* InAl3P4 in Cm: GFN1-xTB (tight binding) volume 22.7 Å³/atom
* tetragonal PbTiO3 in P4mm: MACE-MPA-0 (machine-learned potential) volume 14.4 Å³/atom; vs experimental value: volume 12.67 Å³/atom (158 K, diffraction)
* Mg2SiO4 in Fd-3m: rigid-ion Morse (force field) volume 9.7 Å³/atom; vs experimental value: volume 9.36 Å³/atom (diffraction)
* epsilon-Ag3Sn in Pmmn: PET-OMat-S (machine-learned potential) volume 19.5 Å³/atom; vs experimental value: volume 18.49 Å³/atom (diffraction)
* BaSr5GaBiO2 in P4/mmm: r2SCAN volume 27.9 Å³/atom
* HfWN2 in P-6m2: PBEsol volume 12.4 Å³/atom
* AgAl in R-3m: PET-MAD-S 1.6 (machine-learned potential) volume 16.5 Å³/atom
* rocksalt calcium telluride: PBEsol+D3(BJ) volume 29.9 Å³/atom; vs experimental value: volume 31.93 Å³/atom (diffraction)
* w-boron nitride in P63mc: PBE volume 6.0 Å³/atom; vs experimental value: BN (F-43m): volume 5.91 Å³/atom (diffraction)
* Zn2Cd3S4Te in I-4m2: PET-OMat-S (machine-learned potential) volume 25.4 Å³/atom
* MoRuP in P-62m: PET-OMat-S (machine-learned potential) volume 13.7 Å³/atom
* L12 Pd3Pt: MACE-MPA-0 (machine-learned potential) volume 15.4 Å³/atom
* GeSiO4 in P21/c: PBEsol volume 8.7 Å³/atom
* NiIr3 in Pm-3m: LDA volume 13.1 Å³/atom
* Ti3ZrCrN5 in Cm: PET-OMat-S (machine-learned potential) volume 10.1 Å³/atom
* ScNbS2Se2 in Pm: rev-vdW-DF2 volume 22.0 Å³/atom
* ScCu2InO4 in C2/m: PBEsol volume 13.2 Å³/atom
* Ga4AsN3 in P-43m: PET-MAD-S 1.6 (machine-learned potential) volume 13.9 Å³/atom
* B4P2AsSb in Pmm2: PET-OMAD-S (machine-learned potential) volume 13.4 Å³/atom
* TiRuTe in F-43m: PBEsol volume 18.6 Å³/atom
* GaNb4Se8 in F-43m: PET-OMat-S (machine-learned potential) volume 22.7 Å³/atom; vs experimental value: volume 21.76 Å³/atom (diffraction)
* GeSb2STe3 in R3m: rev-vdW-DF2 volume 29.0 Å³/atom
* Na4SeO5 in P-1: MACE-MPA-0 (machine-learned potential) volume 13.2 Å³/atom
* B4AlSb3As2 in Imm2: PBE volume 18.5 Å³/atom
* 3C-germanium carbide: PBE volume 12.3 Å³/atom
* Al2Ga2Sb3Bi in Pmm2: r2SCAN volume 29.9 Å³/atom
* GeC3 in P-4m2: GFN1-xTB (tight binding) volume 8.6 Å³/atom
* Sc2Ga4YAlN8 in I-4m2: PET-MAD-S 1.6 (machine-learned potential) volume 12.8 Å³/atom
* Ti2SiGe in P-6m2: PBEsol volume 16.9 Å³/atom
* SnGeSSe in P21/m: rev-vdW-DF2 volume 24.2 Å³/atom
* CaSnGeO5 in C2/c: rigid-ion Morse (force field) volume 13.2 Å³/atom
* Sc2AlBiO6 in R3: PBEsol volume 11.5 Å³/atom